Simulation summary

Sn₂CSi₅ (Cmm2) | PET-OMAD-S (machine-learned potential) | elastic Debye temperature 403.1 K
Ba3ZrTi2O9 (Amm2), -3% uniaxial strain along [100], other dimensions held | PET-MAD-S 1.6 (machine-learned potential) | energy relative to the unstrained cell 11.97 meV/atom | uniaxial stress, positive in tension -9.748 GPa
WGeTi (C2/m) | BLYP (remark: doubtful: it includes the strain energy of another functional's geometry) | formation energy -0.05 eV/atom
InScAl₂N₄ (Cm), on the lattice of InGaAl2N4 | vdW-DF2 | theoretical smallest direct gap 2.396 eV
zinc-blende InAs, -3% biaxial strain in the (001) plane, other dimensions held | GGA-PBE (remark: doubtful: it includes the strain energy of another functional's geometry) | energy relative to the unstrained cell 49.92 meV/atom
Ho2TbCo9Sn6 (P-62m) | GGA-PBE | formation energy -0.21 eV/atom
Sc2Al3B3N8 (Pm) | r²SCANh | theoretical band gap 3.33 eV
wurtzite GaN (P63mc), on the lattice of AlN | HSE | theoretical band gap 3.88 eV [observed: unstrained GaN (wurtzite, P63mc): band gap = 3.4 eV (optical)]